DFT results

compound & space group & case & observed & method & result \\
\hline
ordered InAs0.5Sb0.5 & P3m1 & - & InAs0.5Sb0.5 (alloy, zinc blende, F-43m): band gap = 0.11 eV (film, 5 K, magneto-infrared transmission) & optB88-vdW & theoretical band gap 0.0 eV \\
SiGe & Pm & -0.8% uniaxial strain along [010] & - & PBE & volume 22 Å³/atom \\
VBe3O4 & Pm-3m & - & - & HSE06 & largest spin moment on one atom 1.987 μB \\
MoSSe & P-6m2 & +1% uniaxial strain along [11-20] & - & LDA & hole mass (harmonic mean over directions) 0.786 m_e \\